Computed values

crystal	space group	system	method	volume in LDA [Å³ per atom]	formation energy in LDA [eV per atom]	measured
WO3	#129	compare: elements	LDA	13.55	-2.456	volume = 13.83 Å³/atom (diffraction); WO3 (P21/c): formation enthalpy = -201.45 kcal/mol (298 K, yellow form)
Ca4Al2Si2O11	#5	compare: mixture	LDA	10.37	-3.407	-